Benchmark for C18H16S2 (P-1)

Volume: calculated: r2SCAN+rVV10 9.21 Å³/atom | experiment: 9.55 Å³/atom (100 K, diffraction)